GaAs, biaxial ε∥ = +1.5%, (001) plane | GFN1-xTB (tight binding) | volume 24 Å³/atom; vs experiment: unstrained GaAs (F-43m): volume 22.59 Å³/atom (diffraction)